First-principles data

## Mn2Pd3Zn in P2/m, No. 10
r2SCAN results
mean Bader charge (Mn): 0.80 e
mean Bader charge (Pd): -0.67 e
mean Bader charge (Zn): 0.42 e

## Ir4Zn2GaGe in P4/mmm
r2SCAN results
interband ε2 (3 eV): 13
interband ε2 (5 eV): 7.7

## CsBSe3 in P2_1/c, No. 14
r²SCAN+rVV10 results
volume: 28 Å³ per atom
observed: volume = 28.56 Å³/atom (diffraction)

## NaTl2UCl6 in C2/m, No. 12
r²SCAN+U results
field gradient Vzz (Na): 0.151 ×10²¹ V/m²
field gradient's asymmetry (Na): 0.28
quadrupole coupling size (Na): 0.379 MHz
highest NQR line (Na): 0.192 MHz
field gradient Vzz (Tl): -4.40 ×10²¹ V/m²
field gradient's asymmetry (Tl): 0.36